Benchmark for Na2Zn2O3 (P21/c)

Volume
- experiment: 12.91 Å³/atom (diffraction)
- calculated, the RPA on the volume (on PBEsol's orbitals): 12.96 Å³/atom
- calculated, GGA-PBEsol: 12.77 Å³/atom
- calculated, r²SCAN: 12.69 Å³/atom
- calculated, CHGNet 0.3.0 (machine-learned potential): 13.36 Å³/atom
- calculated, GGA-PBE: 13.29 Å³/atom
- calculated, HSE06: 12.85 Å³/atom